| formula | space group | system | theory | remark | calculated energy band gap [eV] | lab value |
|---|---|---|---|---|---|---|
| PbSn$_2$Si | P3m1, #156 | - | r2SCAN+rVV10 | - | 0.0 | - |
| NbBiBa$_2$O$_6$ | P4/mmm, #123 | - | r2SCAN+rVV10 | - | 0.0 | NbBiBa2O6 (double perovskite, R-3): band gap = 2.8 eV (film, 300 K, UV-vis-NIR absorption) |
| Li$_2$PNbS$_6$ | R3, #146 | +2% [1$\bar{1}$00] uniaxial strain, lateral dimensions fixed | PBE0@PBE | - | 2.2 | - |
| cubic perovskite strontium hafnate | - | - | HSE06@PBE | - | 5.6 | band gap = 6.1 eV (cubic perovskite) |
| CuPbP2 | I-42d | - | r2SCAN meta-GGA | - | 0.0 | - |
| silver(I) nitrate | R$\bar{3}$c, #167 | - | HSE03 | - | 0.0 | - |
| hafnium titanate | I$\bar{4}$m2, #119 | at 10 GPa | GW (G₀W₀@PBE) | - | 4.1 | HfTiO4 (orthorhombic, Pbcn): optical gap = 3.42 eV (film, annealed, indirect allowed transition, XPS Hf:Ti 0.38:0.62, optical absorption) |
| V2O5 | - | sheet, -0.75% biaxial strain in its plane | DFT (PBE) | - | 1.6 | - |
| SnSi$_3$C$_4$ | Amm2, #38 | ε_[100] = +1.6%, uniaxial | HSE06@PBE | - | 1.8 | - |
| wurtzite indium(III) arsenide | P6$_3$mc, #186 | (11$\bar{2}$0) plane strained biaxially by +2.4%, remaining dimensions unchanged | HSE06 hybrid DFT | doubtful: the step to a band edge, which was taken from another method's bands, may not hold here | 0.0 | InAs (wurtzite, P63mc): band gap = 0.48 eV (nanostructure, 10 K, polarized photocurrent spectroscopy) |
| epsilon-gallium(II) selenide | - | ε_[11$\bar{2}$0] = +1.2%, uniaxial | HSE06@PBE | - | 1.4 | unstrained GaSe (P-6m2): band gap = 2.03 eV (300 K, quoted from Bube 1960) |
| AgNi$_4$Pt$_2$Fe$_5$ | Pmm2, #25 | - | TPSS | - | 0.0 | - |
| TaHfSe$_4$ | - | free-standing 2D crystal, uniaxial strain of +1% in the sheet plane, transverse to the shortest primitive vector | DFT (PBE) | - | 0.0 | - |
| Bi$_5$SbTe$_9$ | - | free-standing 2D crystal, in-plane ε$_{xx}$ = ε$_{yy}$ = +0.5% | HSEsol | - | 1.2 | - |
| MoTaC$_2$ | P4/mmm, #123 | ε_[110] = +1%, uniaxial | r2SCAN+D3(BJ) | - | 0.0 | - |
| GeSc$_2$Se$_2$Te$_2$ | I$\bar{4}$m2, #119 | (001) plane strained biaxially by +1.6%, remaining dimensions unchanged | HSE06 hybrid DFT | doubtful: the step to a band edge, which was taken from another method's bands, may not hold here | 0.8 | - |
| caesium sulfide | P6$_3$/mmc, #194 | - | GLLB-SC | - | 5.1 | - |
| KAlTi2O6 | Amm2 | - | r2SCAN0 | - | 5.8 | - |
| GaCuAsCl | - | free-standing 2D crystal, in the CuScAsCl lattice | DFT-LDA | - | 0.0 | - |
| Ta$_2$CN | P$\bar{6}$m2, #187 | +2.4% [0001] uniaxial strain, lateral dimensions fixed | DFT (PBE) | - | 0.0 | - |
| TiZrSi$_4$ | Pmmn, #59 | ε$_{biax}$ = +3% in the (010) plane | TPSS | - | 0.0 | - |
| Ti$_2$ZrHfO$_8$ | Pmmm, #47 | ε$_{biax}$ = -1% in the (001) plane | HSEsol | - | 3.3 | - |
| Ru$_2$Ba$_3$KO$_9$ | P6$_3$/mmc, #194 | - | DFT (PBE) | - | 0.0 | - |
| Pb$_2$TeS | Fmmm, #69 | - | r2SCAN meta-GGA | - | 0.0 | - |
| MgNa$_2$GeO$_4$ | Pmm2, #25 | - | revPBE | doubtful: the gap is so narrow that the bands may be crossed or inverted | 0.1 | - |
| CaC2-type barium peroxide | - | ε$_{biax}$ = -2% in the (110) plane | DFT (PBE) | - | 2.3 | - |
| MnCo2NiAl4 | Pmmm | Pmmm order | WC | - | 0.0 | - |
| WSTe | R3m | - | GW (G₀W₀@PBEsol) | - | 0.8 | - |
| lead palladium oxide | Imma, #74 | ε_[001] = -0.75%, uniaxial | DFT (PBEsol) | - | 0.0 | - |
| ZnPbSSe | P3m1, #156 | - | HSE06@PBE | - | 0.8 | - |
| wurtzite BP | P63mc | - | optB88-vdW | - | 1.3 | BP (F-43m): band gap = 2.0 eV (298 K) |
| Ge2SiC | P-6m2 | at 1 GPa | HSEsol | - | 0.0 | - |